Within PBE+D3(BJ), Ga3Al9O16N2 (P1, no. 1) (dopants far apart) is found to have a total magnetization of the cell of 2 μB and a largest on-site spin moment of 0.553 μB. Within PBE0@PBE, InGa2Al3As6 (P1, no. 1) is found to have a calculated largest gap near E_F of 2.038 eV and a calculated E_LUMO − E_HOMO of 2.038 eV. the B1 MgS(001) surface (thickness t = 13.1 Å) was studied in DFT-r2SCAN, where its ionization potential equals 5.78 eV. Within MACE-MPA-0+D3(BJ) (machine-learned potential), a phosphorus-on-sulfur substitution (site 2 of 7) in W2Mo2S7Se (P3m1, no. 156) (1 out of 28) is found to have a ΔE_sub of 1.53 eV. the FeCo2Pd2(100) surface (C2/m, no. 12) (thickness t = 10.9 Å) was studied in DFT (LDA), where its magnetic moment equals 1.39 Bohr magnetons per atom. Within DFT-PBE, ZrTi2N3 (P-3m1, no. 164) is found to have a length of lattice vector a of 3.094 angstrom, a unit-cell edge length c of 7.563 angstrom, a density ρ of 6.064 g/cm^3, a mean distance to the closest neighbouring atom of 2.170 angstrom and a minimum interatomic distance of 2.152 angstrom. the rock-salt PbTe(001) surface (Fm-3m, no. 225) (thickness t = 9.7 Å) was studied in DFT-PBEsol, where its calculated min. direct gap equals 0.784 eV. Experimentally, bulk PbTe (rocksalt, Fm-3m) has a smallest direct gap of 0.32 eV (300 K). Within DFT-PBEsol, Ag2CuIn (P3m1) is found to have a C13 of 76.22 GPa, a C33 of 158.1 GPa, a C44 of 28.98 GPa, a Poisson's ratio (Voigt–Reuss–Hill average) of 0.385, a polycrystalline longitudinal elastic wave velocity v_l of 3.716 km s⁻¹ and a S-wave velocity of the polycrystalline material of 1.606 km s⁻¹. Y3InO6 (Pc, no. 7) was studied in DFT-PBEsol, where its bulk elastic modulus equals 157 GPa. Within DFT-PBEsol, SrPb2F6 (P-3m1, no. 164) is found to have a density ρ of 6.800 g/cm^3, a mean distance to the closest neighbouring atom of 2.516 angstrom, a length of lattice vector a of 4.140 angstrom and a mean Pb–neighbor distance (8 nearest neighbors) of 2.547 angstrom. LaY3Ta2Nb2O16 (C2, no. 5) was studied in MACE-MPA-0 (machine-learned potential), where its isotropic shear modulus μ (Hill approximation) equals 57.90 GPa, its E_VRH equals 151.9 GPa, its highest Γ-point phonon frequency of the simulation cell equals 778.6 1/cm, its enthalpy of mixing ΔH_mix from the C2 end members La2TaNbO8 and Y2TaNbO8 equals 7.289 meV/atom, its Poisson's ratio (Voigt–Reuss–Hill average) equals 0.311 and its polycrystalline longitudinal elastic wave velocity v_l equals 5.754 km s⁻¹. Within DFT-PBEsol, a neutral Si vacancy (site 9 of 9) in GeSi3 (Pm) (24-atom cell, Ge-rich) is found to have a formation energy of 2.89 eV. Within MACE-MPA-0 (machine-learned potential), InGaNSb (R3m) is found to have a formation energy from the elements of 0.09 eV/atom. Within PBE+D3(BJ), a 2D sheet of Mo2SSe3 (P21/m, no. 11) (2 ML) is found to have a mean distance to the closest neighbouring atom of 2.463 angstrom, a thickness excluding van der Waals radii of 9.807 angstrom and an average layer-to-layer distance of 6.366 angstrom. Neutral hydrogen in an interstitial position in TaMoC2 (P-6m2, no. 187) (relative to the pure elements, supercell of 36 atoms) was studied in DFT-r2SCAN, where its formation energy equals -0.27 eV. An indium-on-germanium substitution (site 5 of 6) in Ge3Si (P3m1, no. 156) (1 out of 24) was studied in DFT-PBEsol, where its ΔE_sub equals 0.76 eV. CsCl-type CoFe was studied in DFT-PBEsol, where its volume per atom equals 11.0 Å³/atom. In the lab, CoFe (Pm-3m) shows a volume of 11.66 Å³/atom (diffraction). Ba2ZrTiO6 (Fm-3m) was studied in DFT (LDA), where its length of lattice vector a equals 8.104 angstrom, its density ρ equals 6.362 g/cm^3, its mean distance to the closest neighbouring atom equals 2.158 angstrom and its mean Ba–neighbor distance (12 nearest neighbors) equals 2.866 angstrom. The (010) surface of BaSrZn2O2S2 (Amm2) (9.6 Å film) was studied in HSEsol, where its calculated min. direct gap equals 3.125 eV. A bismuth-on-silicon substitution (site 1 of 6) in BaLaAuSi3 (Amm2, no. 38) (1 out of 12) was studied in DFT (LDA), where its ΔE_sub equals 0.30 eV. A (001) film of TiRuGe (about 12 Å thick (on the ordered crystal's own axes), with Si for the outermost Ti) was studied in DFT-PBEsol, where its electronic DOS in a window of about ±0.2 eV centered on the Fermi energy equals 0.484 states/eV per atom. Within PET-OMat-S+D3(BJ) (machine-learned potential), a 2D sheet of BiSb3Se2Te4 (Cm, no. 8) (layer count 1) is found to have a cleaving energy of 0.39 J m-2. Within DFT-PBE, Y substituting for Zr in HfTiZr2O8 (Fmm2) (1 in 4) is found to have a total magnetization of the cell of 0.993 μB and a largest on-site spin moment of 0.094 μB. Within rev-vdW-DF2, a 2D sheet of orthorhombic GeS (3 ML) is found to have a conduction band minimum below the vacuum level of 3.76 eV. In experiments on GeS (Pnma), the electron affinity is 4.11 eV (photoemission ionisation energy minus band gap). the γ-Ni(110) surface (thickness t = 11.0 Å) was studied in MEAM (force field), where its surface formation energy equals 2.03 J m-2. In experiments on Ni (Fm-3m), the mean surface energy is 1.94 J/m² (at melting point, in vacuum, zero creep). Within DFT-HSE06, the NaLiCl2(110) surface (P4/mmm, no. 123) (thickness t = 5.4 Å) is found to have a conduction band minimum below the vacuum level of 1.28 eV. An aluminum-on-silicon substitution in Ge2SiC (R3m, no. 160) (1 out of 7) was studied in GFN1-xTB (tight binding), where its electronic DOS in a window of about ±0.4 eV centered on the Fermi energy equals 0.197 states/eV per atom. Within DFT-PBEsol, the (110) surface of TiMoNi4 (C2/m) (7.5 Å film) is found to have a mean distance to the closest neighbouring atom of 2.437 angstrom, a slab thickness between the outermost nuclei of 6.358 angstrom and a minimum interatomic distance of 2.379 angstrom. Within DFT-PBEsol, IrCu2Al3 (Cmmm, no. 65) is found to have an electronic DOS in a window of about ±0.2 eV centered on the Fermi energy of 0.249 states/eV per atom. Within DFT (LDA), Sc3V3Tl2C2 (P-4m2, no. 115) is found to have an electronic DOS in a window of about ±0.4 eV centered on the Fermi energy of 0.771 states/eV per atom, a spin polarization around the Fermi energy of -1.05 % and a largest on-site spin moment of 0.750 μB. Al2InAs3 (Cmc21, no. 36) was studied in DFT-PBEsol, where its density ρ equals 4.449 g/cm^3, its mean distance to the closest neighbouring atom equals 2.484 angstrom, its length of lattice vector a equals 12.29 angstrom, its lattice parameter b equals 7.098 angstrom, its unit-cell edge length c equals 6.736 angstrom and its mean In–neighbor distance (4 nearest neighbors) equals 2.634 angstrom. Within DFT-r2SCAN, a nickel-on-iron substitution in NaFeO2 (C2/m, no. 12) (1 out of 8) (remark: doubtful: the moment doesn't fit the electron count, so bands are partly filled on this k-mesh) is found to have a calculated largest gap near E_F of 0.299 eV and a calculated E_LUMO − E_HOMO of 0.000 eV.